Calculated properties

According to LDA, FeCoPtNi (Pmmm, No. 47) (+2% axial strain along [010] at fixed cross-section) has a total magnetic moment per atom of 1.35 μB/atom. In the lab, unstrained Fe0.25Co0.25Ni0.25Pt0.25 (alloy, Fm-3m) shows a saturation moment per atom of 1.456 μB (50 K, isothermal magnetization curve).

According to MACE-MPA-0 (machine-learned potential), Pb3CdSe2Te2 (R3m, No. 160) ([11-20]–[1-100] shear strain: +2.25%) has a strain energy E_s of 0.601 meV atom⁻¹ and a τ_shear of 0.274 GPa.

According to GGA-PBEsol, an atomically thin sheet of HfSn2Se6 (biaxial strain ε_∥ = +1.5%) has an ionization energy of 5.94 eV.

According to GGA-PBEsol, GaAl3Se4 (I-42m) has an average DOS within approximately ±0.2 eV of the Fermi level of 0.090 states/eV per atom.